Computed values

SrAl2O4 (space group Pnma, orthorhombic) (at 5 GPa) was studied in r2SCAN (remark: without LO-TO splitting), where its ω_max(Γ) equals 792 cm⁻¹. In the lab, unstrained CuGaSe2 (I-42d) shows a highest zone-centre phonon of 257 cm⁻¹ (polarised infrared reflectivity). Within r2SCAN, chalcopyrite CuGaSe2 (+1% biaxial strain in the (100) plane, other dimensions held) (remark: without LO-TO splitting) is found to have an ω_max(Γ) of 238 cm⁻¹. Within MACE-MPA-0 (machine-learned potential), EuIn2O4I (space group P4/mmm, tetragonal) (remark: without LO-TO splitting) is found to have an ω_max(Γ) of 525 cm⁻¹. Within HSE06, BaCa2Zn (space group P4/mmm) (remark: without LO-TO splitting) is found to have an ω_max(Γ) of 148 cm⁻¹. Within HSE06, Li2GeSe3 (space group Imm2, orthorhombic) (+2% biaxial strain in the (001) plane) (remark: without LO-TO splitting) is found to have an ω_max(Γ) of 353 cm⁻¹. RbNaCd2P2 (space group P4mm) was studied in r²SCAN+D4 (remark: without LO-TO splitting), where its ω_max(Γ) equals 261 cm⁻¹. Within PBEsol, AlB2N3 (space group I-4m2, tetragonal) (+1% biaxial strain in the (001) plane) (remark: without LO-TO splitting) is found to have an ω_max(Γ) of 1089 cm⁻¹. Within PBEsol, CdIn2SnO6 (space group R-3, rhombohedral) (remark: without LO-TO splitting) is found to have an ω_max(Γ) of 636 cm⁻¹. Cu2SiSe3 (space group Cmc2_1, orthorhombic) was studied in PET-OMAD-S (machine-learned potential) (remark: without LO-TO splitting), where its ω_max(Γ) equals 417 cm⁻¹. Within GFN1-xTB (tight binding), NbRu7 (space group Fmm2, orthorhombic) (remark: without LO-TO splitting) is found to have an ω_max(Γ) of 232 cm⁻¹. Within SevenNet-l3i5 (machine-learned potential), Be2HgZnTe4 (space group Cm, monoclinic) (remark: without LO-TO splitting) is found to have an ω_max(Γ) of 389 cm⁻¹. In the lab, NbTe2 (monoclinic distorted 1T, C2/m) at ambient pressure shows a highest zone-centre phonon of 254.1 cm⁻¹ (Raman spectroscopy). 1T-NbTe2 (space group P-3m1, trigonal) (at 0.5 GPa) was studied in BEEF-vdW (remark: without LO-TO splitting), where its ω_max(Γ) equals 255 cm⁻¹. Within MACE-MPA-0 (machine-learned potential), TiAlO3 (space group R-3) (+0.5% biaxial strain in the (0001) plane) (remark: without LO-TO splitting) is found to have an ω_max(Γ) of 685 cm⁻¹. Within GAM, CsZnAs (space group P6_3/mmc, hexagonal) (remark: without LO-TO splitting) is found to have an ω_max(Γ) of 176 cm⁻¹. TaVNbRu (space group P4mm, tetragonal) was studied in MACE-MPA-0 (machine-learned potential) (remark: without LO-TO splitting), where its ω_max(Γ) equals 266 cm⁻¹. Ga3NPSb (space group P3m1, trigonal) (at 2 GPa) was studied in r2SCAN (remark: without LO-TO splitting), where its ω_max(Γ) equals 588 cm⁻¹.